Computed values

PET-OMat-S (machine-learned potential) predicts that ordered PbS0.2Se0.8 in I4/mmm, #139 has a mean atomic volume of 29.5 Å^3/atom.
SevenNet-0 (machine-learned potential) gives fluorite-type CoSi2 in Fm-3m a mean atomic volume of 12.9 Å^3/atom. Experimentally, it has a volume of 12.87 Å³/atom (diffraction).
PBEsol predicts that the TaWN2(11-20) surface in P3m1, #156 (9.1 Å slab) (remark: doubtful: the reference from which the result counts may be unsound) has a surface formation energy of 1.36 J/m2.
r2SCAN predicts that an As_{Si} center (next to 4 Si and 8 Ti) in Ti4AlSi3 in I4/mmm, #139 (As doping level: 16.7%) has an a-axis lattice constant of 5.532 Å, a unit-cell parameter c of 7.752 Å, a mean distance between the dopant and its 12 nearest neighbours of 2.775 Å and a ΔV/V (per-atom volumes) of 1.475 %.
r2SCAN+D3(BJ) predicts that Al substituting for Ge in Mg2SnGeO6 in R3 (1 in 4) has a calculated largest E_g near the Fermi energy of 3.611 eV and a calculated ε(lowest unoccupied) − ε(highest occupied) of 0.000 eV.
LDA predicts that a nanosheet of ordered Hf0.5Ti0.5S2 in P2/m, #10 (1-layer slab) (remark: doubtful: the gap is so narrow that the bands may be inverted) has a reciprocal of the direction-averaged inverse hole effective mass of 0.168 m_e.
r2SCAN gives the α-zirconium(10-10) surface (11.0 Å slab) a density of states N(E) averaged over approximately E_F ± 0.2 eV of 1.266 states/eV per atom.
PBE predicts that a nanosheet of MoPBr in R3m, #160 (2-layer stack) has a density of states N(E) averaged over approximately E_F ± 0.2 eV of 0.516 states/eV per atom.
PBEsol predicts that Al3GaP4 in P-43m has an ε(0) of 11.1.
PBEsol predicts that Na3P (sodium phosphide) in Immm, #71 has an a-axis lattice constant of 4.889 Å, a unit-cell parameter b of 4.892 Å, a unit-cell parameter c of 6.900 Å, a ρ of 2.011 g/cm3, an average nearest-neighbour interatomic distance of 2.992 Å and an average bond length from P to its 8 closest atoms of 2.992 Å. In the lab, Na3P (P63/mmc) shows a density of 1.75 g/cm³ (X-ray density).
PBE predicts that a Cu_{Fe} center (next to 12 Ni) in MnFe2Pt2Ni7 in Pmm2, #25 (Cu doping level: 12.5%) has a density of states N(E) averaged over approximately E_F ± 0.4 eV of 0.837 states/eV per atom, a spin polarization P close to the Fermi level of -36.57 %, a M_tot per cell of 54.84 μ_B and a largest local spin magnetic moment μ_spin of 3.468 μ_B.
PET-OMat-S (machine-learned potential) predicts that an As_{Si} center (site 1 of 2) in hR6-calcium disilicide (1 of 16 replaced) has an energy of substitution of 0.16 eV.
PET-OMat-S (machine-learned potential) gives CoPtNi6Si8 in Pm, #6 a mean atomic volume of 12.5 Å^3/atom.
PBEsol predicts that LiSbF2Br2 in Pmn2_1, #31 has an a-axis lattice constant of 3.903 Å, a unit-cell parameter b of 6.746 Å, a unit-cell parameter c of 9.130 Å, a ρ of 4.511 g/cm3, an average nearest-neighbour interatomic distance of 2.231 Å and a minimum interatomic distance of 1.949 Å.
PBEsol gives a (110)-oriented surface of NaI (sodium iodide) in Fm-3m, #225 (9.0 Å slab) an electron affinity (EA) of 2.42 eV. When NaI (Fm-3m) is measured, the electron affinity is 1.5 eV.
r2SCAN predicts that Ni substituting for Ag (site 2 of 2) in K2Ag2SiGeO6 in C2 (1 in 6) has a M_tot per cell of 1 μ_B and a largest local spin magnetic moment μ_spin of 0.944 μ_B.
LAK gives a vanadium atom occupying a Sn lattice site (site 1 of 2) in Ba2SrSn3O9 in P4/mmm, #123 (1 of 6 replaced) a calculated largest E_g near the Fermi energy of 1.163 eV and a calculated ε(lowest unoccupied) − ε(highest occupied) of 0.810 eV.
LDA gives the Ti3Cu2Al(010) surface in Pmmn, #59 (12.5 Å slab) a surface formation energy of 2.32 J/m2.
PBE predicts that WGeSi in I4mm, #107 (remark: doubtful: it includes the strain energy of another functional's geometry) has a formation energy from the elements of -0.09 eV/atom.
PBE+D3(BJ) gives the (11-20) surface of CdHgBe2S4 in P3m1 (9.3 Å film) an E_vac − E_VBM of 5.60 eV.
PBE predicts that the TiTaSi2(11-20) surface in R-3m, #166 (3.6 Å slab) has a density of states N(E) averaged over approximately E_F ± 0.2 eV of 0.629 states/eV per atom.
PET-OMAD-S (machine-learned potential) predicts that In3Al2NAs4 in R3m, #160 has a lowest zone-centre optic mode frequency (negative when imaginary) of 30.42 cm⁻¹.
r2SCAN gives a neutral Si-on-Sn antisite (site 2 of 3) in Sn3Si3N8 in Pm (28-atom cell) a calculated largest E_g near the Fermi energy of 2.086 eV and a calculated ε(lowest unoccupied) − ε(highest occupied) of 2.086 eV.
PET-MAD-S 1.6 (machine-learned potential) predicts that a Vac_{Zr}⁰ center in ZrMoTe4 in P2_1/m, #11 (24-atom supercell, elemental reference states) (remark: doubtful: it includes the strain energy of another functional's geometry) has a formation energy of 4.56 eV.
BLYP predicts that the ordered Ba0.5Ca0.5Si2(110) surface in C222_1, #20 (13.0 Å slab) has a density of states N(E) averaged over approximately E_F ± 0.2 eV of 0.304 states/eV per atom.
optB88-vdW predicts that Ti4InC2Sb in P-6m2, #187 has a density of states N(E) averaged over approximately E_F ± 0.4 eV of 0.538 states/eV per atom.
HSE06@PBE predicts that a Si_{Pb}⁰ center in PbSi2C3 in P6_3mc, #186 (simulation box of 36 atoms) has a calculated largest E_g near the Fermi energy of 1.194 eV and a calculated ε(lowest unoccupied) − ε(highest occupied) of 1.194 eV.
PBE gives a Hg_{In} center (site 2 of 2) in In2AlP3 in P3m1, #156 (Hg doping level: 12.5%) an a-axis lattice constant of 4.083 Å, a unit-cell parameter c of 10.13 Å, a mean distance between the dopant and its 4 nearest neighbours of 2.563 Å and a ΔV/V (per-atom volumes) of -0.370 %.
MACE-MPA-0+D3(BJ) (machine-learned potential) gives HfZrS2Se2 in Cm, #8 a formation energy from the elements of -1.52 eV/atom.
EAM (force field) predicts that the TiAl4(11-20) surface in R-3m, #166 (8.8 Å slab) has a surface formation energy of 1.00 J/m2.
PBE gives an As_{Pb} center in Ag5Pb2O6 in P-31m, #162 (As doping level: 25%) a density of states N(E) averaged over approximately E_F ± 0.4 eV of 0.096 states/eV per atom.
r2SCAN predicts that a (001)-oriented surface of IrSi (iridium monosilicide) in P2_13, #198 (9.5 Å slab) has a work function Φ of 4.72 eV. Experiment gives IrSi (Pnma) a work function of 5.08 eV (photoemission in UHV).